Relaxed structures from a DFT study of Ru on Si's site in Si2CN4 (Aea2)

They can include metastable forms and reference structures, such as a clean host or a free molecule. Learned potentials proposed many of the starting structures, and made any amorphous part.

A periodic cell (C12N48RuSi23, charge +2, net moment 2 μB), relaxed in HSE06:
84
Lattice="10.9346 0 0 5.4673 -6.963 -7.2743 5.4673 6.963 -7.2743" pbc="T T T"
C 10.819 -0.143 -14.346
C 16.408 -0.007 -14.312
N 13.475 1.178 -11.978
N 13.839 -1.188 -11.863
N 19.285 -1.177 -11.886
C 13.664 -0.008 -11.936
C 19.143 0.014 -11.894
N 19.008 1.205 -11.858
Si 15.822 -2.727 -9.752
Si 7.76 -4.172 -9.746
Si 13.152 -4.175 -9.707
Si 10.452 -2.797 -9.715
Si 11.464 2.816 -9.679
Si 16.965 2.827 -9.716
Si 14.212 4.144 -9.686
Si 8.739 4.156 -9.683
C 16.409 0.027 -9.455
N 16.651 1.19 -9.465
N 10.767 -1.178 -9.399
N 16.159 -1.148 -9.38
C 10.939 0.008 -9.444
N 11.111 1.192 -9.433
N 11.655 -3.772 -8.951
N 17.152 -3.651 -9.019
N 8.936 -3.206 -8.968
N 12.981 3.188 -8.951
N 14.394 -3.225 -8.936
N 7.523 3.196 -8.943
N 15.721 3.734 -8.949
N 10.254 3.8 -8.948
Ru 5.904 -4.22 -7.317
Si 11.476 -4.17 -7.284
Si 8.795 -2.792 -7.317
Si 14.12 -2.776 -7.302
Si 7.699 2.789 -7.282
Si 13.13 2.83 -7.277
Si 15.882 3.997 -7.276
Si 10.413 4.151 -7.269
N 16.161 -5.885 -7.103
C 8.208 -0.027 -7.061
C 13.656 0.022 -7.057
N 8.099 1.16 -7.059
N 11.101 -5.782 -7.025
N 8.31 -1.227 -7.018
N 13.795 -1.172 -7.037
N 13.517 1.204 -7.027
N 5.389 5.648 -6.989
N 10.773 5.771 -6.997
N 7.524 -3.772 -6.524
N 12.989 -3.789 -6.524
N 10.255 -3.197 -6.528
N 15.683 -3.072 -6.48
N 6.176 3.087 -6.52
N 11.626 3.175 -6.522
N 8.894 3.775 -6.532
N 14.368 3.771 -6.525
Si 10.413 -2.807 -4.854
Si 11.478 2.81 -4.852
Si 8.737 4.143 -4.868
Si 14.219 4.169 -4.857
Si 7.68 -4.151 -4.794
Si 13.152 -4.138 -4.844
Si 4.953 -2.76 -4.752
Si 6.018 2.819 -4.83
N 10.754 -1.173 -4.628
C 10.927 0.012 -4.612
N 5.366 -1.165 -4.545
C 5.488 0.029 -4.548
N 5.612 1.214 -4.498
N 11.099 1.198 -4.54
N 6.154 -3.793 -4.096
N 11.638 -3.763 -4.107
N 8.9 -3.183 -4.093
N 3.424 -3.147 -4.091
N 7.535 3.179 -4.098
N 13.016 3.158 -4.119
N 4.808 3.822 -4.116
N 10.263 3.81 -4.12
N 2.907 -1.164 -2.167
C 8.235 -0.012 -2.181
N 8.034 1.168 -2.182
N 8.448 -1.19 -2.121
C 2.676 0.003 -2.131
N 2.417 1.181 -2.024

A periodic cell (C12N48RuSi23, charge -2, net moment 4 μB), relaxed in HSE06 with forces of up to 0.13 eV/Å left:
84
Lattice="10.9346 0 0 5.4673 -6.963 -7.2743 5.4673 6.963 -7.2743" pbc="T T T"
C 16.375 0.044 -14.356
C 10.808 -0.249 -13.796
N 10.692 0.802 -13.231
N 19.314 -1.187 -11.939
N 13.778 -1.139 -11.907
C 19.099 -0.007 -11.919
C 13.66 0.058 -11.836
N 18.846 1.161 -11.845
N 13.549 1.243 -11.704
Si 7.68 -4.15 -9.753
Si 13.16 -4.114 -9.717
Si 15.902 -2.853 -9.709
Si 10.408 -2.797 -9.729
Si 16.955 2.796 -9.727
Si 11.48 2.86 -9.735
Si 8.73 4.131 -9.7
Si 14.235 4.159 -9.698
N 10.762 -1.152 -9.52
N 16.226 -1.198 -9.452
C 10.938 0.035 -9.525
C 16.433 -0.023 -9.485
N 11.111 1.221 -9.473
N 16.64 1.161 -9.471
N 17.088 -3.881 -9.151
N 11.643 -3.744 -8.974
N 8.91 -3.188 -8.981
N 14.364 -3.16 -8.974
N 12.983 3.222 -8.959
N 15.727 3.719 -8.96
N 10.25 3.792 -8.95
N 7.52 3.161 -8.949
Ru 5.78 -4.677 -7.262
Si 11.489 -4.099 -7.293
Si 8.74 -2.868 -7.28
Si 14.204 -2.768 -7.286
Si 7.696 2.784 -7.28
Si 13.132 2.839 -7.29
Si 15.922 4.078 -7.292
Si 10.393 4.178 -7.286
N 13.546 -1.182 -7.202
N 11.07 -5.732 -7.071
N 8.398 -1.198 -7.096
C 8.275 -0.012 -7.088
C 13.515 0.01 -7.139
N 5.493 5.637 -7.083
N 8.174 1.188 -7.033
N 13.46 1.208 -7.035
N 10.746 5.818 -7.048
N 10.318 -3.094 -6.553
N 14.387 3.765 -6.563
N 7.664 -3.848 -6.503
N 13.008 -3.805 -6.545
N 15.652 -2.924 -6.498
N 6.161 3.042 -6.541
N 11.628 3.239 -6.538
N 8.874 3.819 -6.546
Si 7.7 -4.097 -4.872
Si 13.151 -4.148 -4.867
Si 4.924 -2.772 -4.865
Si 10.427 -2.773 -4.865
Si 11.476 2.877 -4.855
Si 14.235 4.147 -4.9
Si 8.729 4.207 -4.872
Si 6.026 2.799 -4.849
N 10.81 -1.141 -4.588
C 10.943 0.051 -4.636
N 11.072 1.242 -4.639
C 5.447 0.019 -4.466
N 5.675 1.199 -4.474
N 5.217 -1.15 -4.383
N 13.034 3.175 -4.174
N 11.638 -3.753 -4.116
N 6.189 -3.696 -4.107
N 3.435 -3.233 -4.076
N 8.926 -3.123 -4.092
N 7.536 3.206 -4.12
N 4.812 3.803 -4.138
N 10.25 3.864 -4.149
N 2.665 1.176 -2.281
N 2.877 -1.209 -2.175
C 2.767 -0.014 -2.249
C 8.244 0.02 -2.186
N 8.041 1.203 -2.201
N 8.443 -1.162 -2.124

A periodic cell (C12N48RuSi23, charge -3, net moment 3 μB), relaxed in HSE06 with forces of up to 0.10 eV/Å left:
84
Lattice="10.9346 0 0 5.4673 -6.963 -7.2743 5.4673 6.963 -7.2743" pbc="T T T"
C 16.41 0.036 -14.354
C 21.628 0.045 -14.321
N 13.883 -1.153 -11.89
N 19.384 -1.161 -11.882
C 19.135 0.012 -11.88
C 13.685 0.031 -11.831
N 18.823 1.164 -11.756
N 13.497 1.206 -11.699
Si 7.7 -4.174 -9.752
Si 13.183 -4.119 -9.719
Si 15.958 -2.908 -9.684
Si 10.425 -2.811 -9.715
Si 16.956 2.793 -9.71
Si 11.514 2.853 -9.72
Si 8.754 4.115 -9.697
Si 14.263 4.157 -9.7
N 10.778 -1.161 -9.492
N 16.311 -1.231 -9.456
C 10.961 0.024 -9.502
C 16.447 -0.043 -9.485
N 11.139 1.21 -9.46
N 16.575 1.157 -9.47
N 17.114 -3.962 -9.145
N 11.669 -3.747 -8.964
N 8.927 -3.201 -8.973
N 14.395 -3.177 -8.974
N 7.548 3.128 -8.954
N 13.019 3.212 -8.954
N 15.76 3.765 -8.959
N 10.278 3.781 -8.945
Si 11.511 -4.099 -7.283
Si 8.732 -2.896 -7.277
Si 14.257 -2.795 -7.279
Si 7.704 2.792 -7.274
Si 13.207 2.859 -7.279
Si 10.437 4.162 -7.282
Si 15.989 4.265 -7.294
Ru 5.848 -4.959 -7.155
N 13.634 -1.17 -7.218
N 11.094 -5.738 -7.065
N 8.376 -1.218 -7.081
C 8.237 -0.031 -7.067
C 13.607 0.023 -7.14
N 5.65 5.778 -7.097
N 10.784 5.809 -7.051
N 8.113 1.168 -7.005
N 13.563 1.225 -7.024
N 15.195 -6.16 -6.815
N 10.317 -3.11 -6.55
N 14.431 3.838 -6.568
N 7.666 -3.905 -6.513
N 13.012 -3.773 -6.524
N 15.704 -2.967 -6.512
N 6.189 3.137 -6.548
N 11.679 3.229 -6.538
N 8.925 3.784 -6.54
Si 13.169 -4.156 -4.858
Si 7.7 -4.127 -4.877
Si 4.947 -2.79 -4.887
Si 10.435 -2.793 -4.862
Si 6.046 2.824 -4.873
Si 11.527 2.867 -4.853
Si 8.775 4.182 -4.867
Si 14.275 4.176 -4.9
C 10.972 0.034 -4.653
N 11.148 1.218 -4.672
N 10.79 -1.152 -4.597
N 5.7 1.198 -4.578
C 5.472 0.018 -4.527
N 5.242 -1.151 -4.412
N 13.076 3.185 -4.176
N 11.654 -3.755 -4.106
N 6.201 -3.713 -4.096
N 3.459 -3.236 -4.075
N 8.935 -3.157 -4.096
N 7.555 3.213 -4.121
N 4.837 3.797 -4.119
N 10.286 3.824 -4.138
C 2.821 -0.029 -2.27
N 2.77 1.163 -2.345
N 8.007 1.185 -2.279
N 2.9 -1.226 -2.171
N 8.435 -1.171 -2.154
C 8.236 0.011 -2.22

A periodic cell (C12N48RuSi23, charge +2), relaxed in DD-RSH-CAM with forces of up to 0.21 eV/Å left:
84
Lattice="10.9346 0 0 5.4673 -6.963 -7.2743 5.4673 6.963 -7.2743" pbc="T T T"
C 21.719 -0.116 -14.426
C 16.416 0.004 -14.333
N 13.432 1.152 -12.036
N 19.309 -1.174 -11.906
C 13.67 -0.017 -11.943
C 19.147 0.008 -11.92
N 18.997 1.19 -11.899
N 13.889 -1.178 -11.833
Si 7.767 -4.184 -9.717
Si 13.138 -4.175 -9.688
Si 10.44 -2.794 -9.694
Si 15.822 -2.767 -9.715
Si 11.465 2.819 -9.674
Si 16.963 2.8 -9.696
Si 8.735 4.14 -9.667
Si 14.214 4.142 -9.676
C 10.946 0.01 -9.476
C 16.458 -0.019 -9.464
N 16.683 1.142 -9.494
N 11.149 1.182 -9.472
N 10.742 -1.164 -9.437
N 16.235 -1.194 -9.38
N 11.649 -3.753 -8.926
N 17.138 -3.735 -8.946
N 8.922 -3.198 -8.936
N 14.388 -3.241 -8.92
N 7.505 3.212 -8.916
N 12.966 3.222 -8.932
N 15.706 3.692 -8.926
N 10.24 3.768 -8.925
N 16.159 -5.857 -7.276
Si 11.474 -4.157 -7.264
Si 14.123 -2.757 -7.295
Si 8.804 -2.734 -7.295
Si 7.697 2.832 -7.253
Si 13.122 2.836 -7.265
Si 15.865 3.999 -7.263
Si 10.417 4.16 -7.257
Ru 5.938 -4.223 -7.232
N 13.742 -1.154 -7.116
C 8.234 0.032 -7.061
C 13.62 0.033 -7.1
N 11.12 -5.779 -7.032
N 8.382 -1.153 -7.043
N 8.079 1.206 -7.036
N 13.495 1.21 -7.047
N 5.318 5.688 -7.05
N 10.773 5.79 -7.043
N 12.979 -3.753 -6.501
N 7.529 -3.705 -6.508
N 10.243 -3.202 -6.502
N 15.661 -3.075 -6.472
N 6.182 3.153 -6.49
N 11.632 3.202 -6.492
N 8.905 3.796 -6.5
N 14.369 3.75 -6.497
Si 7.693 -4.169 -4.791
Si 13.148 -4.144 -4.835
Si 4.932 -2.777 -4.752
Si 10.419 -2.815 -4.832
Si 6.009 2.816 -4.815
Si 11.477 2.801 -4.832
Si 8.738 4.14 -4.832
Si 14.208 4.16 -4.834
N 5.319 -1.171 -4.558
N 10.744 -1.177 -4.626
C 5.474 0.014 -4.588
C 10.942 -0.003 -4.62
N 5.628 1.19 -4.574
N 11.14 1.173 -4.565
N 6.167 -3.779 -4.094
N 11.642 -3.767 -4.08
N 3.426 -3.185 -4.062
N 8.911 -3.217 -4.074
N 7.515 3.194 -4.074
N 12.992 3.187 -4.075
N 4.784 3.784 -4.082
N 10.249 3.761 -4.078
N 2.933 -1.169 -2.183
N 8.508 -1.174 -2.156
C 2.706 -0.01 -2.156
C 8.235 -0.014 -2.209
N 7.976 1.148 -2.215
N 2.456 1.164 -2.065

A periodic cell (C12N48RuSi23, charge +2), relaxed in DD-RSH-CAM with forces of up to 0.25 eV/Å left:
84
Lattice="10.9346 0 0 5.4673 -6.963 -7.2743 5.4673 6.963 -7.2743" pbc="T T T"
C 21.737 -0.135 -14.381
C 16.413 0.003 -14.337
N 13.435 1.166 -12.058
C 13.667 -0.007 -11.975
N 13.884 -1.169 -11.876
N 19.316 -1.173 -11.904
C 19.146 0.008 -11.917
N 18.984 1.188 -11.894
Si 7.768 -4.181 -9.728
Si 13.151 -4.171 -9.689
Si 10.45 -2.797 -9.699
Si 15.829 -2.755 -9.729
Si 11.468 2.818 -9.664
Si 16.957 2.81 -9.699
Si 8.731 4.14 -9.665
Si 14.216 4.147 -9.668
C 10.948 0.008 -9.473
C 16.431 0 -9.476
N 11.152 1.18 -9.467
N 16.653 1.161 -9.497
N 10.743 -1.166 -9.436
N 16.211 -1.175 -9.401
N 17.151 -3.7 -8.983
N 11.662 -3.749 -8.927
N 8.934 -3.207 -8.942
N 14.4 -3.237 -8.915
N 7.505 3.202 -8.915
N 12.97 3.221 -8.926
N 15.71 3.704 -8.922
N 10.239 3.767 -8.925
Ru 5.904 -4.211 -7.288
Si 11.479 -4.16 -7.266
Si 8.812 -2.754 -7.305
Si 14.125 -2.764 -7.287
Si 7.694 2.809 -7.257
Si 13.122 2.833 -7.261
Si 15.87 4.003 -7.255
Si 10.413 4.158 -7.257
N 16.174 -5.885 -7.224
N 13.771 -1.158 -7.098
C 8.21 0 -7.057
C 13.629 0.027 -7.09
N 11.125 -5.781 -7.037
N 8.357 -1.189 -7.029
N 8.059 1.173 -7.043
N 13.485 1.202 -7.046
N 5.334 5.667 -7.011
N 10.759 5.791 -7.044
N 12.98 -3.759 -6.499
N 7.506 -3.706 -6.5
N 10.243 -3.209 -6.503
N 15.668 -3.074 -6.456
N 6.184 3.132 -6.495
N 11.631 3.205 -6.494
N 14.368 3.746 -6.499
N 8.903 3.773 -6.509
Si 7.687 -4.159 -4.77
Si 13.149 -4.145 -4.831
Si 10.418 -2.812 -4.832
Si 6.015 2.818 -4.816
Si 11.476 2.807 -4.835
Si 8.738 4.144 -4.849
Si 14.215 4.162 -4.84
Si 4.938 -2.767 -4.741
N 10.733 -1.172 -4.635
C 5.482 0.022 -4.567
C 10.933 0.003 -4.629
N 11.132 1.179 -4.577
N 5.319 -1.162 -4.542
N 5.646 1.195 -4.549
N 6.168 -3.77 -4.078
N 11.644 -3.758 -4.083
N 3.432 -3.19 -4.059
N 8.911 -3.21 -4.067
N 7.521 3.208 -4.073
N 12.998 3.186 -4.087
N 4.79 3.785 -4.086
N 10.247 3.777 -4.091
N 2.93 -1.171 -2.182
N 8.491 -1.173 -2.154
C 2.71 -0.009 -2.16
C 8.236 -0.009 -2.203
N 7.993 1.156 -2.206
N 2.469 1.166 -2.075

A periodic cell (C12N48RuSi23, charge -2), relaxed in DD-RSH-CAM with forces of up to 0.22 eV/Å left:
84
Lattice="10.9346 0 0 5.4673 -6.963 -7.2743 5.4673 6.963 -7.2743" pbc="T T T"
C 16.379 0.029 -14.36
C 10.885 -0.248 -13.706
N 11.01 0.815 -13.214
N 13.752 -1.159 -11.951
N 19.33 -1.194 -11.96
C 19.129 -0.016 -11.95
C 13.661 0.032 -11.871
N 18.896 1.152 -11.897
N 13.588 1.212 -11.739
Si 7.638 -4.062 -9.699
Si 13.162 -4.134 -9.711
Si 10.431 -2.811 -9.727
Si 15.867 -2.743 -9.725
Si 11.476 2.846 -9.706
Si 16.962 2.85 -9.706
Si 14.222 4.143 -9.69
Si 8.746 4.192 -9.709
N 15.95 -1.045 -9.579
N 10.774 -1.158 -9.544
C 10.938 0.024 -9.535
C 16.329 0.077 -9.539
N 11.097 1.205 -9.472
N 16.701 1.211 -9.461
N 17.146 -3.536 -9.083
N 11.659 -3.749 -8.959
N 8.958 -3.214 -8.961
N 14.379 -3.205 -8.961
N 12.979 3.208 -8.932
N 7.515 3.264 -8.939
N 15.713 3.739 -8.936
N 10.247 3.802 -8.942
Ru 5.973 -4.616 -7.321
Si 11.485 -4.113 -7.285
Si 8.75 -2.849 -7.281
Si 14.243 -2.84 -7.273
Si 7.691 2.808 -7.292
Si 13.12 2.79 -7.274
Si 15.889 4.076 -7.258
Si 10.404 4.166 -7.275
N 11.091 -5.757 -7.088
N 8.448 -1.169 -7.13
N 13.754 -1.209 -7.098
C 8.277 0.004 -7.141
C 13.578 -0.036 -7.105
N 13.38 1.143 -7.073
N 8.124 1.191 -7.115
N 5.302 5.644 -7.01
N 10.731 5.813 -7.045
N 7.653 -3.805 -6.488
N 12.99 -3.796 -6.528
N 15.675 -3.16 -6.499
N 10.301 -3.134 -6.528
N 6.173 3.075 -6.53
N 11.63 3.227 -6.515
N 14.379 3.674 -6.524
N 8.891 3.791 -6.535
Si 7.698 -4.132 -4.865
Si 13.164 -4.147 -4.855
Si 4.959 -2.852 -4.888
Si 10.423 -2.787 -4.851
Si 6.021 2.773 -4.851
Si 14.228 4.12 -4.88
Si 8.71 4.186 -4.872
Si 11.463 2.867 -4.835
N 5.255 -1.188 -4.573
N 10.766 -1.137 -4.614
C 5.467 -0.022 -4.586
C 10.919 0.046 -4.638
N 11.065 1.229 -4.62
N 5.673 1.157 -4.539
N 6.207 -3.721 -4.07
N 11.66 -3.728 -4.097
N 3.453 -3.219 -4.075
N 8.935 -3.17 -4.075
N 7.522 3.187 -4.109
N 13.015 3.166 -4.14
N 4.805 3.762 -4.122
N 10.228 3.854 -4.143
N 8.394 -1.175 -2.184
N 2.943 -1.112 -2.246
C 2.657 0.049 -2.187
C 8.214 0.002 -2.214
N 8.029 1.18 -2.203
N 2.359 1.205 -2.084

A periodic cell (C12N48RuSi23, charge -3, net moment 1 μB), relaxed in DD-RSH-CAM with forces of up to 0.19 eV/Å left:
84
Lattice="10.9346 0 0 5.4673 -6.963 -7.2743 5.4673 6.963 -7.2743" pbc="T T T"
C 16.416 0.024 -14.376
C 21.663 0.053 -14.304
N 19.406 -1.154 -11.9
N 13.932 -1.147 -11.896
C 13.681 0.024 -11.883
C 19.13 0.007 -11.899
N 18.795 1.147 -11.795
N 13.447 1.186 -11.807
Si 7.713 -4.161 -9.727
Si 13.193 -4.127 -9.703
Si 15.963 -2.913 -9.653
Si 10.445 -2.809 -9.712
Si 16.949 2.792 -9.698
Si 11.502 2.855 -9.719
Si 8.745 4.12 -9.681
Si 14.245 4.142 -9.707
N 10.799 -1.157 -9.527
N 16.287 -1.22 -9.484
C 10.977 0.022 -9.533
C 16.446 -0.043 -9.502
N 16.599 1.148 -9.485
N 11.154 1.202 -9.493
N 17.155 -3.909 -9.076
N 8.958 -3.208 -8.964
N 11.683 -3.74 -8.949
N 14.405 -3.198 -8.947
N 7.527 3.16 -8.932
N 12.994 3.233 -8.937
N 15.729 3.733 -8.947
N 10.261 3.759 -8.924
Si 11.508 -4.111 -7.275
Si 8.744 -2.866 -7.281
Si 14.247 -2.797 -7.26
Si 7.698 2.811 -7.261
Si 13.191 2.853 -7.271
Si 10.431 4.156 -7.267
Si 15.966 4.249 -7.291
Ru 5.896 -4.966 -7.214
N 13.642 -1.164 -7.231
C 13.589 0.019 -7.16
N 5.585 5.776 -7.154
N 11.118 -5.761 -7.094
N 8.464 -1.172 -7.123
C 8.266 -0.002 -7.095
N 13.517 1.214 -7.059
N 10.777 5.805 -7.073
N 8.086 1.181 -7.027
N 15.335 -6.102 -6.652
N 7.629 -3.82 -6.532
N 12.995 -3.767 -6.508
N 10.308 -3.143 -6.536
N 15.672 -2.969 -6.48
N 6.194 3.167 -6.525
N 11.675 3.235 -6.516
N 8.93 3.777 -6.513
N 14.424 3.805 -6.546
Si 7.663 -4.123 -4.91
Si 4.928 -2.785 -4.871
Si 10.423 -2.812 -4.854
Si 6.047 2.825 -4.86
Si 14.268 4.169 -4.883
Si 13.166 -4.16 -4.845
Si 11.527 2.848 -4.838
Si 8.783 4.176 -4.841
C 10.972 0.016 -4.664
N 11.195 1.186 -4.676
N 10.745 -1.155 -4.622
N 5.734 1.19 -4.597
C 5.47 0.023 -4.538
N 5.21 -1.131 -4.423
N 6.195 -3.69 -4.083
N 11.656 -3.748 -4.088
N 8.929 -3.203 -4.093
N 7.547 3.228 -4.097
N 13.06 3.202 -4.146
N 4.827 3.778 -4.106
N 10.279 3.774 -4.1
N 3.452 -3.25 -4.048
C 2.823 -0.021 -2.271
N 2.746 1.163 -2.337
N 8.015 1.174 -2.274
N 2.926 -1.21 -2.184
N 8.442 -1.171 -2.205
C 8.24 0.004 -2.245

A periodic cell (C12N48RuSi23, charge -3, net moment 3 μB), relaxed in DD-RSH-CAM with forces of up to 0.12 eV/Å left:
84
Lattice="10.9346 0 0 5.4673 -6.963 -7.2743 5.4673 6.963 -7.2743" pbc="T T T"
C 16.413 0.031 -14.376
C 21.588 -0.034 -14.286
N 19.401 -1.152 -11.91
N 13.905 -1.143 -11.908
C 13.68 0.032 -11.866
C 19.139 0.012 -11.906
N 13.465 1.197 -11.761
N 18.815 1.155 -11.794
Si 7.706 -4.156 -9.749
Si 13.191 -4.118 -9.705
Si 15.953 -2.893 -9.686
Si 10.438 -2.809 -9.711
Si 16.957 2.794 -9.703
Si 11.507 2.856 -9.717
Si 8.749 4.121 -9.683
Si 14.263 4.157 -9.689
N 10.777 -1.152 -9.519
N 16.268 -1.207 -9.489
C 10.972 0.024 -9.525
C 16.44 -0.033 -9.51
N 11.163 1.202 -9.487
N 16.605 1.155 -9.493
N 17.136 -3.901 -9.154
N 8.952 -3.216 -8.962
N 14.405 -3.19 -8.954
N 11.682 -3.735 -8.949
N 7.532 3.157 -8.933
N 13.001 3.24 -8.94
N 15.744 3.731 -8.941
N 10.265 3.761 -8.928
Si 11.515 -4.105 -7.273
Si 8.747 -2.888 -7.27
Si 14.248 -2.784 -7.266
Si 7.704 2.79 -7.265
Si 13.191 2.859 -7.273
Si 10.431 4.162 -7.272
Si 15.978 4.21 -7.282
Ru 5.842 -4.966 -7.204
N 13.635 -1.157 -7.238
C 13.582 0.025 -7.164
N 11.123 -5.755 -7.092
N 8.447 -1.196 -7.114
C 8.269 -0.024 -7.095
N 13.509 1.219 -7.06
N 5.621 5.722 -7.093
N 10.764 5.814 -7.076
N 8.108 1.164 -7.037
N 15.239 -6.2 -6.73
N 14.43 3.804 -6.551
N 7.668 -3.848 -6.489
N 13.006 -3.763 -6.512
N 10.32 -3.133 -6.534
N 15.663 -2.954 -6.473
N 6.197 3.123 -6.528
N 11.678 3.247 -6.521
N 8.925 3.776 -6.528
Si 7.702 -4.109 -4.872
Si 4.935 -2.781 -4.867
Si 10.439 -2.795 -4.853
Si 6.051 2.816 -4.857
Si 8.768 4.183 -4.861
Si 14.276 4.174 -4.892
Si 13.17 -4.153 -4.849
Si 11.523 2.867 -4.841
C 10.975 0.033 -4.667
N 11.177 1.207 -4.681
N 10.768 -1.141 -4.622
N 5.727 1.189 -4.566
C 5.477 0.02 -4.517
N 5.23 -1.137 -4.408
N 13.072 3.2 -4.17
N 6.204 -3.696 -4.086
N 11.664 -3.736 -4.088
N 8.951 -3.179 -4.072
N 7.546 3.231 -4.099
N 4.833 3.78 -4.109
N 10.269 3.808 -4.129
N 3.461 -3.251 -4.049
C 2.811 -0.022 -2.273
N 2.721 1.161 -2.338
N 8.013 1.181 -2.276
N 2.924 -1.21 -2.186
N 8.467 -1.157 -2.176
C 8.252 0.016 -2.229
